DFT results

AlGa3PAs2Sb in P1 | GGA-PBEsol | Vickers hardness (empirical model) 6.089 GPa | polycrystalline longitudinal sound velocity 5.045 km/s | speed of sound (shear waves, polycrystal) 2.906 km/s | ΘD (elastic) 335.8 K
GaAlSb2 in I-42d | r²SCAN | Vickers hardness (empirical model) 5.068 GPa | polycrystalline longitudinal sound velocity 4.546 km/s | speed of sound (shear waves, polycrystal) 2.635 km/s | ΘD (elastic) 282.7 K; vs measured: Al0.5Ga0.5Sb (alloy, F-43m): Knoop hardness 335 kgf/mm² (polycrystal)
In3GaSb4 in P-43m | BEEF-vdW | Vickers hardness (empirical model) 2.917 GPa | polycrystalline longitudinal sound velocity 3.409 km/s | speed of sound (shear waves, polycrystal) 1.919 km/s | ΘD (elastic) 193.1 K
zincblende gallium(III) phosphide | PET-OMAD-S (machine-learned potential) | Vickers hardness (empirical model) 6.812 GPa | polycrystalline longitudinal sound velocity 5.773 km/s | speed of sound (shear waves, polycrystal) 3.294 km/s | ΘD (elastic) 400.8 K; vs measured: Knoop hardness 964 kgf/mm² (zincblende), longitudinal speed of sound 6.32 km/s (298 K), transverse speed of sound 3.75 km/s, Debye temperature 468 K (zincblende)
SnCSi6 in Pmm2 | LDA | Vickers hardness (empirical model) 8.570 GPa | polycrystalline longitudinal sound velocity 7.014 km/s | speed of sound (shear waves, polycrystal) 4.034 km/s | ΘD (elastic) 510.8 K
Al8P7As in F-43m | GFN1-xTB (tight binding) | Vickers hardness (empirical model) 5.534 GPa | polycrystalline longitudinal sound velocity 6.926 km/s | speed of sound (shear waves, polycrystal) 3.863 km/s | ΘD (elastic) 460.9 K
GaB5P6 in P31m | GGA-PBEsol | Vickers hardness (empirical model) 19.49 GPa | polycrystalline longitudinal sound velocity 9.785 km/s | speed of sound (shear waves, polycrystal) 6.194 km/s | ΘD (elastic) 868.7 K
Sn2Ge4Si3C3 in Cm | GGA-PBEsol | Vickers hardness (empirical model) 7.223 GPa | polycrystalline longitudinal sound velocity 5.588 km/s | speed of sound (shear waves, polycrystal) 3.078 km/s | ΘD (elastic) 391.4 K
Sn2Si5Ge in Pm | HSE | Vickers hardness (empirical model) 7.899 GPa | polycrystalline longitudinal sound velocity 6.088 km/s | speed of sound (shear waves, polycrystal) 3.640 km/s | ΘD (elastic) 417.6 K
InAl3P2SbAs in Cm | GGA-PBEsol | Vickers hardness (empirical model) 5.279 GPa | polycrystalline longitudinal sound velocity 5.444 km/s | speed of sound (shear waves, polycrystal) 2.995 km/s | ΘD (elastic) 343.6 K
In2Al3GaP6 in P1 | GGA-PBEsol | Vickers hardness (empirical model) 6.299 GPa | polycrystalline longitudinal sound velocity 6.144 km/s | speed of sound (shear waves, polycrystal) 3.413 km/s | ΘD (elastic) 404.6 K
Sn5Si3 in P-43m | PET-OMat-S (machine-learned potential) | Vickers hardness (empirical model) 4.607 GPa | polycrystalline longitudinal sound velocity 4.305 km/s | speed of sound (shear waves, polycrystal) 2.553 km/s | ΘD (elastic) 270.7 K
Sn6Si5Ge in Cm | GGA-PBEsol (remark: doubtful: it relaxed to a cell whose proportions differ from the given one's by over 8%) | Vickers hardness (empirical model) 5.632 GPa | polycrystalline longitudinal sound velocity 4.819 km/s | speed of sound (shear waves, polycrystal) 2.804 km/s | ΘD (elastic) 308.8 K
InGaAlBSb4 in Pm | GGA-PBEsol | Vickers hardness (empirical model) 4.492 GPa | polycrystalline longitudinal sound velocity 4.191 km/s | speed of sound (shear waves, polycrystal) 2.344 km/s | ΘD (elastic) 258.3 K
zincblende indium(III) phosphide in F-43m | PET-OMAD-S (machine-learned potential) | Vickers hardness (empirical model) 4.773 GPa | polycrystalline longitudinal sound velocity 4.709 km/s | speed of sound (shear waves, polycrystal) 2.576 km/s | ΘD (elastic) 290.9 K; vs measured: Knoop hardness 5.4 GPa, longitudinal speed of sound 5.13 km/s, transverse speed of sound 3.103 km/s (zincblende, 300 K, one of two shear modes), Debye temperature 321 K (zincblende, 0 K)
Sn2SiGe4C in Cm | GGA-PBEsol | Vickers hardness (empirical model) 5.522 GPa | polycrystalline longitudinal sound velocity 4.737 km/s | speed of sound (shear waves, polycrystal) 2.592 km/s | ΘD (elastic) 308.7 K
SnSi7C8 in F-43m | PET-OMAD-S (machine-learned potential) | Vickers hardness (empirical model) 22.09 GPa | polycrystalline longitudinal sound velocity 10.09 km/s | speed of sound (shear waves, polycrystal) 6.137 km/s | ΘD (elastic) 907.8 K
Si in Ia-3 | GGA-PBEsol | Vickers hardness (empirical model) 9.297 GPa | polycrystalline longitudinal sound velocity 8.140 km/s | speed of sound (shear waves, polycrystal) 4.872 km/s | ΘD (elastic) 612.6 K; vs measured: Debye temperature 517 K (polycrystal, calorimetric, low-temperature heat capacity); Si (Fd-3m): longitudinal speed of sound 8.97 km/s, transverse speed of sound 5.34 km/s; Si (cubic, Fd-3m): Knoop hardness 1150 kgf/mm² (298 K)
Al3InGa2As2P4 in C2 | GGA-PBEsol | Vickers hardness (empirical model) 6.382 GPa | polycrystalline longitudinal sound velocity 5.892 km/s | speed of sound (shear waves, polycrystal) 3.312 km/s | ΘD (elastic) 392.3 K
In2GaBSb3P in Pmm2 | GGA-PBEsol | Vickers hardness (empirical model) 4.784 GPa | polycrystalline longitudinal sound velocity 4.262 km/s | speed of sound (shear waves, polycrystal) 2.375 km/s | ΘD (elastic) 265.4 K
GaB3N4 in Cm | r²SCAN | Vickers hardness (empirical model) 31.40 GPa | polycrystalline longitudinal sound velocity 11.29 km/s | speed of sound (shear waves, polycrystal) 6.774 km/s | ΘD (elastic) 1153 K
SnSi3Ge2N8 in Pm | HSE | Vickers hardness (empirical model) 12.83 GPa | polycrystalline longitudinal sound velocity 8.302 km/s | speed of sound (shear waves, polycrystal) 4.312 km/s | ΘD (elastic) 628.5 K
AlGa3P2Sb2 in C2 | GGA-PBEsol | Vickers hardness (empirical model) 5.958 GPa | polycrystalline longitudinal sound velocity 5.049 km/s | speed of sound (shear waves, polycrystal) 2.904 km/s | ΘD (elastic) 332.7 K
In2GaAlSb3As in P1 | HISS | Vickers hardness (empirical model) 5.079 GPa | polycrystalline longitudinal sound velocity 4.376 km/s | speed of sound (shear waves, polycrystal) 2.504 km/s | ΘD (elastic) 267.6 K
Ge3C in Imm2 | GFN1-xTB (tight binding) | Vickers hardness (empirical model) 7.558 GPa | polycrystalline longitudinal sound velocity 5.606 km/s | speed of sound (shear waves, polycrystal) 3.089 km/s | ΘD (elastic) 389.7 K
InBP2 in Pmc2_1 | GGA-PBEsol (remark: doubtful: two programs disagree under PBEsol) | Vickers hardness (empirical model) 6.237 GPa
Ga2BP3 in Cmc2_1 | GGA-PBEsol | Vickers hardness (empirical model) 10.99 GPa | polycrystalline longitudinal sound velocity 7.117 km/s | speed of sound (shear waves, polycrystal) 4.257 km/s | ΘD (elastic) 548.1 K
Al5P2SbAs2 in C2 | GGA-PBEsol | Vickers hardness (empirical model) 5.922 GPa | polycrystalline longitudinal sound velocity 6.078 km/s | speed of sound (shear waves, polycrystal) 3.400 km/s | ΘD (elastic) 396.6 K
In4NSb2As in Pmm2 | GGA-PBEsol | Vickers hardness (empirical model) 2.963 GPa | polycrystalline longitudinal sound velocity 3.671 km/s | speed of sound (shear waves, polycrystal) 1.803 km/s | ΘD (elastic) 200.4 K
Al4Ga4P3As4Sb in Pm | GGA-PBEsol | Vickers hardness (empirical model) 6.312 GPa | polycrystalline longitudinal sound velocity 5.559 km/s | speed of sound (shear waves, polycrystal) 3.171 km/s | ΘD (elastic) 371.6 K
Ga5BN6 in P3m1 | GGA-PBEsol (remark: doubtful: two programs disagree under PBEsol) | Vickers hardness (empirical model) 6.413 GPa